Compound, Symmetry, System, Theory, Remark, Result, lab value
B11 TiAg, -, -, r2SCAN meta-GGA, -, density of states within about 0.2 eV of the Fermi energy 0.567 states/eV per atom; avg. Fermi velocity vF 3.906 10⁵ m/s, -
PbSiGe2, "P3m1, #156", -, r2SCAN meta-GGA, -, density of states within about 0.2 eV of the Fermi energy 0.159 states/eV per atom, -
Zr4AgCu, "C2/m, #12", -, DFT (PBEsol), -, density of states within about 0.2 eV of the Fermi energy 0.669 states/eV per atom, -
Ta2S5, Cmmm, -, r2SCAN meta-GGA, -, density of states within about 0.2 eV of the Fermi energy 0.504 states/eV per atom, -
PtNiGeSi, "P2_1/m, #11", "ε_biax = -2.25% in the (100) plane, all other strains zero", DFT (PBEsol), -, density of states within about 0.2 eV of the Fermi energy 0.321 states/eV per atom, -
WAlN2, "P3m1, #156", -, PW91, -, density of states within about 0.2 eV of the Fermi energy 0.674 states/eV per atom; avg. Fermi velocity vF 2.392 10⁵ m/s, -
SnSi7, "P3m1, #156", in the GeSi7 lattice, rev-vdW-DF2, -, density of states within about 0.2 eV of the Fermi energy 0.104 states/eV per atom, -
Ta3TiC4, "C2/m, #12", -, DFT (PBEsol), -, density of states within about 0.2 eV of the Fermi energy 0.308 states/eV per atom, -
Sb4As3I3, "C2/m, #12", +1% biaxial strain parallel to (001), DFT-LDA, -, density of states within about 0.2 eV of the Fermi energy 0.445 states/eV per atom; strain-induced change in total energy 0.979 meV/atom; mean in-plane stress (negative in compression) 0.575 GPa, -
RhNi2Ag, P3m1, -, DFT (PBEsol), -, density of states within about 0.2 eV of the Fermi energy 1.509 states/eV per atom; avg. Fermi velocity vF 2.126 10⁵ m/s; spin polarisation near the Fermi level -66.15 %; maximum local spin moment 0.840 μB, -
PtCu5, "C2/m, #12", uniaxially strained by +1% along [001], r2SCAN meta-GGA, -, density of states within about 0.2 eV of the Fermi energy 0.297 states/eV per atom; strain-induced change in total energy 0.422 meV/atom; longitudinal stress in uniaxial tension (+) or compression (−) 1.183 GPa, -
Bi2RuFeO6, "R3, #146", uniaxially strained by -3% along [0001], DFT (PBE), -, density of states within about 0.2 eV of the Fermi energy 0.647 states/eV per atom; spin polarisation near the Fermi level 36.66 %; maximum local spin moment 3.494 μB; strain-induced change in total energy 2.544 meV/atom; longitudinal stress in uniaxial tension (+) or compression (−) -1.855 GPa, -
TaWS4, -, sheet, RPBE, -, density of states within about 0.2 eV of the Fermi energy 0.407 states/eV per atom, -
NiCu, "C2/m, #12", "ε = +2.4% along [010], all other strain components zero", DFT-LDA, doubtful, density of states within about 0.2 eV of the Fermi energy 1.054 states/eV per atom, -
rock-salt zinc telluride, "Fm-3m, #225", -, DFT-LDA, -, density of states within about 0.2 eV of the Fermi energy 0.488 states/eV per atom; avg. Fermi velocity vF 6.913 10⁵ m/s, -
Hf3ZrC2N2, "Pm, #6", uniaxially strained by -0.5% along [001], vdW-DF-cx, -, density of states within about 0.2 eV of the Fermi energy 0.244 states/eV per atom, -
C40 TaSi2, P6422, -, DFT (PBEsol), -, density of states within about 0.2 eV of the Fermi energy 0.366 states/eV per atom; polycrystalline shear modulus in the Voigt-Reuss-Hill approximation 152.2 GPa; modulus of elasticity (Hill average) 363.2 GPa; single-crystal elastic constant C11 384.1 GPa; single-crystal elastic constant C12 82.16 GPa; single-crystal elastic constant C13 91.76 GPa, "shear modulus 151 GPa (295 K, resonant ultrasound spectroscopy), Young's modulus 359 GPa (295 K, resonant ultrasound spectroscopy), C11 375.3 GPa (resonant ultrasound spectroscopy), C12 78.4 GPa (resonant ultrasound spectroscopy), C13 90.1 GPa (resonant ultrasound spectroscopy)"
LaIr2, "Fd-3m, #227", -, WC, doubtful, density of states within about 0.2 eV of the Fermi energy 0.559 states/eV per atom, -
LiIn, "Fd-3m, #227", -, r2SCAN meta-GGA, -, density of states within about 0.2 eV of the Fermi energy 0.132 states/eV per atom, -
CuBaH3, Pm-3m, -, vdW-DF-cx, doubtful, density of states within about 0.2 eV of the Fermi energy 0.057 states/eV per atom, -
LuGaSn, "Imma, #74", -, DFT (PBE), -, density of states within about 0.2 eV of the Fermi energy 0.492 states/eV per atom, -
Co5Pd3, "P-6m2, #187", -, revPBE, -, density of states within about 0.2 eV of the Fermi energy 1.055 states/eV per atom; spin polarisation near the Fermi level -57.15 %; maximum local spin moment 1.923 μB, -
SiNiGe, "P6_3/mmc, #194", -, r2SCAN meta-GGA, -, density of states within about 0.2 eV of the Fermi energy 0.751 states/eV per atom, -
CaCdGeSe3, "P-6, #174", -, DFT-LDA, -, density of states within about 0.2 eV of the Fermi energy 0.440 states/eV per atom, -
Cd5SeTe4, "I4/mmm, #139", uniaxially strained by -2% along [110], DFT-LDA, -, density of states within about 0.2 eV of the Fermi energy 0.418 states/eV per atom, -
VMoN2, "Pmm2, #25", -, r²SCAN+rVV10, -, density of states within about 0.2 eV of the Fermi energy 0.454 states/eV per atom, -
AgZn, P4/mmm, +4.5% shear strain between [110] and [001], LDA+SOC, -, density of states within about 0.2 eV of the Fermi energy 0.243 states/eV per atom; avg. Fermi velocity vF 14.32 10⁵ m/s, -
δ′-niobium nitride, -, -, revPBE, -, density of states within about 0.2 eV of the Fermi energy 0.198 states/eV per atom, -
CsCl-type ScRu, -, "ε = -3.6% along [001], all other strain components zero", DFT (PBE), -, density of states within about 0.2 eV of the Fermi energy 0.904 states/eV per atom; avg. Fermi velocity vF 5.164 10⁵ m/s; strain-induced change in total energy 18.34 meV/atom; longitudinal stress in uniaxial tension (+) or compression (−) -9.955 GPa, -
Sr2RuNbO6, "C2/m, #12", uniaxially strained by -2% along [010], DFT (PBE), -, density of states within about 0.2 eV of the Fermi energy 0.314 states/eV per atom; spin polarisation near the Fermi level -82.40 %; maximum local spin moment 0.794 μB, -
Sr2InSbS6, "Pmm2, #25", -, DFT (PBEsol), -, density of states within about 0.2 eV of the Fermi energy 0.035 states/eV per atom, -
MoNiGe4, "R-3m, #166", -, DFT (PBEsol), -, density of states within about 0.2 eV of the Fermi energy 0.445 states/eV per atom, -